- 3C-silicon carbide (space group F-43m): GW (G0W0 from PBE) calculated band gap 2.22 eV; vs expt.: band gap 2.4 eV (3C, zincblende, 298 K)
- Co2ZrSi2 (space group I4/mmm), +1% biaxial strain in the (001) plane: DFT (r2SCAN) density of states within about 0.2 eV of the Fermi level 0.468 states/eV per atom
- PdIn (space group Pm-3m), -1% uniaxial strain along [001]: DFT-PBEsol density 10.72 g/cm³, mean distance to the nearest neighbour 2.813 Å, shortest distance from Pd to its first shell of neighbours 2.813 Å, longest distance from Pd to its first shell of neighbours 2.813 Å, mean transverse strain 0.445 %
- ZnSnN2 (space group R3m): SevenNet-0 (machine-learned potential) formation energy 0.08 eV/atom
- CdHgS2 (space group P4/mmm): PET-MAD-S 1.6 (machine-learned potential) volume 20.7 Å³/atom
- Ti₂Al₃C₄ (space group P6₃/mmc): DFT-PBE volume 10.9 Å³/atom
- Au₄Zn (space group R-3m): MACE-MPA-0 (machine-learned potential) volume 17.5 Å³/atom
- KYO₂ (space group R-3m), lattice fixed to that of KBiO₂: DFT-PBE calculated smallest direct gap 3.465 eV
- SrAl₂ZrO₆ (space group I-42m), lattice fixed to that of BaAl₂ZrO₆: HSE06@PBE calculated smallest direct gap 4.652 eV
- MgSiN2 (space group P3m1), +1.5% biaxial strain in the (0001) plane: DFT (LDA) calculated band gap 1.26 eV; vs expt.: unstrained MgSiN2 (Pna21): band gap 5.6 eV (X-ray emission and absorption)
- molybdenum sulfide selenide (MoSeS) (space group P-3m1): HSE06@PBE calculated smallest direct gap 1.181 eV
- Si2N2O (space group Imm2): DFT (r2SCAN) volume 12.0 Å³/atom; vs expt.: Si2N2O (Cmc21): volume 11.70 Å³/atom (diffraction)
- BaZrSi2 (space group Amm2): LDA+SOC calculated band gap 0.00 eV
- ordered SnS₁.₆Se₀.₄ (space group P-3m1), ordered, space group P-3m1, 10% unlike pairs: MACE-MPA-0+D3(BJ) (machine-learned potential) energy relative to the P3m1 order -3.388 meV/atom
- Sn2GeSiO8 (space group Cmm2), -1.2% biaxial strain in the (010) plane: HSE06@PBE calculated band gap 3.58 eV
- ordered In₀.₅Ga₀.₅P₀.₅Sb₀.₅ (space group Pmm2), +2.4% (100) biaxial strain: PBE+D3+SOC (remark: without LO-TO splitting) highest zone-center phonon frequency 290 cm-1
- Mg3P2 (space group P-3m1): PET-OMat-S+D3(BJ) (machine-learned potential) shear modulus (Hill average) 33.47 GPa, Young's modulus (Hill average) 86.26 GPa, elastic constant C11 123.9 GPa, elastic constant C12 54.78 GPa, elastic constant C13 38.47 GPa, elastic constant C33 106.2 GPa
- Bi₃V₃N₈ (space group Pm), [100] axis strained uniaxially by +2.4%: vdW-DF-C09 calculated smallest direct gap 0.774 eV
- Cd₃S₂Se (space group P31m): DFT-PBE calculated smallest direct gap 0.947 eV
- zinc-blende cadmium sulfide: DFT-PBE density 4.609 g/cm³, mean distance to the nearest neighbour 2.566 Å, lattice constant a 5.927 Å, shortest distance from Cd to another atom 2.566 Å; vs expt.: density 4.82 g/cm³ (cubic), a = 5.832 Å (cubic, 300 K)
- Pt₃Cd₃Al₂ (space group Pmm2): MACE-MPA-0 (machine-learned potential) (remark: without LO-TO splitting) highest zone-center phonon frequency 363 cm-1
- HfPt₂S₆ (space group C2/m), lattice fixed to that of HfPt₂Se₆: DFT-PBE calculated band gap 0.89 eV
- ordered Zr₀.₅Ti₀.₅Fe₂ (space group P-3m1): DFT-PBE largest spin moment on one atom 1.830 μB
- NbSTe (space group R3m): DFT (r2SCAN) formation energy -0.86 eV/atom
- La₃FeAl₂O₉ (space group P4/mmm): DFT (LDA) (remark: doubtful) largest spin moment on one atom 2.212 μB
- PbAl₂HfO₆ (space group P4/mmm): r2SCAN+rVV10 formation energy -2.81 eV/atom
- ordered AlSb₀.₂₅As₀.₇₅ (space group P-43m), uniaxial ε_[001] = +3%, ε_⊥ = 0: CHGNet 0.3.0+D3(BJ) (machine-learned potential) energy relative to the unstrained cell 3.553 meV/atom, uniaxial stress, positive in tension 1.544 GPa
- CrTi6C4Nb (space group P-6m2): DFT-PBE density 5.246 g/cm³, mean distance to the nearest neighbour 2.238 Å, lattice constant a 3.035 Å, lattice constant c 19.05 Å, mean distance from the Nb site to its 6 nearest neighbours 3.035 Å
- Hf₄CrN₅ (space group I4/m), -1% (001) biaxial strain: MACE-MPA-0 (machine-learned potential) energy relative to the unstrained cell 3.234 meV/atom, mean in-plane stress, positive in tension -4.806 GPa
- In₂BAs₃ (space group P3m1): PBEsol+D3(BJ)+SOC density of states within about 0.2 eV of the Fermi level 0.066 states/eV per atom
- PbSnSSe (space group Pmm2): DFT-PBE volume 28.3 Å³/atom
- MgCd₂S₃ (space group P6₃mc), +1% (10-10) biaxial strain: DFT (LDA) mean electron effective mass 0.15 m_e